Simulation summary

When NiP (Pbca) is measured, the volume is 12.72 Å³/atom (diffraction). r2SCAN meta-GGA predicts that nickel monophosphide (NiP) (Pbca, #61) has a volume per atom of 12.5 A^3/atom.